Simulation summary

crystal, symmetry, case, method, remark, result, experiment
Ba₃Ti₂S₇, "I4/mmm, no. 139", "neutral Ba monovacancy (12-fold site), 24-site supercell, all Δμ = 0 relative to the elemental phases", HSE06, doubtful: it includes the strain energy of another functional's geometry, E_form 7.84 eV, -
HfCoSi, "Pnma, no. 62", "neutral Co self-interstitial, 24-site supercell, all Δμ = 0 relative to the elemental phases", LDA, doubtful: it includes the strain energy of another functional's geometry, E_form 1.51 eV, -
ZrS₂I₂, -, sheet, mTASK, -, computed largest energy gap near the Fermi level 2.364 eV; computed E_LUMO − E_HOMO 2.364 eV, -
Al₂SbBi (110) surface, "I4̄2d, no. 122", 8.8 Å thick, r²SCAN, -, VBM depth below vacuum 4.81 eV, -
Ti₆Ru₄CuRh, "I4/mmm, no. 139", -, SevenNet-0 (machine-learned potential), -, ΔEf -0.67 eV/atom, -
4H-BaRuO3, P63/mmc, "Ca substituting for Ba (site 1 of 2), 1 in 8", BEEF-vdW, doubtful: it includes the strain energy of another functional's geometry, substitutional energy 0.77 eV, -
copper selenate, "C2/c, no. 15", -, N12, -, maximum local spin moment 0.569 Bohr magnetons, "CuSeO4 (Pnma): ordered moment = 0.9 μB (for Cu, give or take 0.1, at 7.2 K, by neutron diffraction, on a powder)"
Hg2GeSe4, I-4, "Li substituting for Hg (site 2 of 2), 1 in 10", PET-OMAD-S+D3(BJ) (machine-learned potential), -, substitutional energy -1.20 eV, -
In₂Al₃P₄Sb, "Cm, no. 8", "neutral P self-interstitial, 30 atoms per supercell", DD-RSH-CAM, doubtful, computed largest energy gap near the Fermi level 0.811 eV, -
ZrIrSi, "Pnma, no. 62", -, HISS+SOC, -, computed band gap 0.00 eV, "band gap = 0 eV (a metal, no gap)"
Ta₅Mn₄Rh, "P4/mmm, no. 123", -, vdW-DF-cx, -, D(E) averaged from about 0.2 eV below to about 0.2 eV above EF 0.650 states/eV per atom, -
Co₅Si₃, "P6₃/mcm, no. 193", -, r²SCAN, -, D(E) averaged from about 0.4 eV below to about 0.4 eV above EF 0.638 states/eV per atom; degree of spin polarisation around EF -52.08 %; maximum local spin moment 1.091 Bohr magnetons, -
In₄GaPSb₄, "Cm, no. 8", "neutral antisite In on the Sb sublattice (site 1 of 4), 30 atoms per supercell", r²SCAN, -, computed E_LUMO − E_HOMO 0.000 eV, -
BaIn₄Ge₂, "P4₂/mnm, no. 136", "Sn replacing Ge, sublattice concentration 1/8", r²SCAN, -, a-axis length 9.187 Å; unit-cell parameter c 4.558 Å; mean dopant-site bond length (CN = 6) 3.077 Å; relative change in volume per atom 1.532 %, -
Y₂Ag₂SeSTe₂, "Cm, no. 8", -, r2SCAN+D3(BJ), -, mixing enthalpy with respect to R3̄m YAgSeTe and R3̄m YAgSTe 8.795 meV per atom, -
Ca₂SnSb₂, "C2/m, no. 12", -, PBEsol, -, atomic volume 28.6 Å³/atom, -
Pb₇S₂Se₅, "C2/m, no. 12", "Bi replacing S, sublattice concentration 1/6", BEEF-vdW, -, computed largest energy gap near the Fermi level 0.343 eV; computed E_LUMO − E_HOMO 0.000 eV, -
Pt₃Ag₃Te₈, "R3̄m, no. 166", "neutral antisite Te on the Ag sublattice (6-fold site), 28-site supercell, all Δμ = 0 relative to the elemental phases", SevenNet-0 (machine-learned potential), -, E_form 0.04 eV, -
TiHfNbC₃ (110) surface, "I4mm, no. 107", 8.9 Å thick, PBEsol, -, work function φ 3.95 eV, -
Ga₂PAs (010) surface, "P2₁/m, no. 11", 9.8 Å thick, PBEsol, -, VBM depth below vacuum 4.96 eV, -
Ca₂Mg₃La, "P4/mmm, no. 123", -, MACE-MPA-0 (machine-learned potential), -, ΔEf -0.09 eV/atom, -
Zr₃Au₂Zn₄, "C2/m, no. 12", -, HISS, -, D(E) averaged from about 0.2 eV below to about 0.2 eV above EF 0.529 states/eV per atom, -
Hf₃Zr₂S₂Se₈, -, sheet, r²SCAN, -, E_vac − E_CBM 5.05 eV, -
Y₈SbAs₃Te₄, "R3̄m, no. 166", "neutral Y self-interstitial, 32-site supercell, all Δμ = 0 relative to the elemental phases", PET-OMAD-S (machine-learned potential), -, E_form 4.55 eV, -
Hf₂ZrC₂N (112̄0) surface, "P3m1, no. 156", 9.8 Å thick, MS-B86bl, -, D(E) averaged from about 0.2 eV below to about 0.2 eV above EF 0.293 states/eV per atom, -
Ba5Mg, C2/m, "(100) surface, 20.5 Å film", MACE-MPA-0 (machine-learned potential), -, surface energy 0.22 J m-2, -
L12 Ni₃Fe (311) surface, "Pm3̄m, no. 221", 5.3 Å thick, PBEsol, -, computed band gap 0.00 eV, -
Sn2GeSi2, P1, "Al substituting for Si (site 2 of 4), 1 in 12", PBEsol, doubtful, substitutional energy 0.32 eV, -
BaIr₂B₂, "I4/mmm, no. 139", -, PBEsol, -, D(E) averaged from about 0.4 eV below to about 0.4 eV above EF 0.278 states/eV per atom, -
Ba₂P₇Br, "P2₁/m, no. 11", "Ge replacing P (site 5 of 5), sublattice concentration 1/28", BLYP+D3, doubtful: it includes the strain energy of another functional's geometry, substitutional energy 1.31 eV, -
Ta₄NbWP₆, "Imm2, no. 44", "neutral P monovacancy (next to 1 Nb and 5 Ta), 36 atoms per supercell", optPBE-vdW, -, D(E) averaged from about 0.4 eV below to about 0.4 eV above EF 0.363 states/eV per atom, -
Hf₂TaRu, "P4/mmm, no. 123", "Sc replacing Hf, sublattice concentration 1/16", HSE06, -, D(E) averaged from about 0.4 eV below to about 0.4 eV above EF 0.623 states/eV per atom, -